Calculations on In3AlAs2Sb2 (space group Cmm2) with HISS+SOC yield a cell volume per atom of 29.6 Å³/atom. Calculations on Fe2Pd3Ni (space group C2/m, No. 12) with PET-OMat-S (machine-learned potential) yield a cell volume per atom of 12.9 Å³/atom. Calculations on antiperovskite Sc3InN with HISS yield a cell volume per atom of 17.5 Å³/atom. When it is measured, the volume is 17.60 Å³/atom (diffraction). With DFT-r2SCAN, we obtain for In5As3Sb2 (space group Imm2) a cell volume per atom of 31.1 Å³/atom.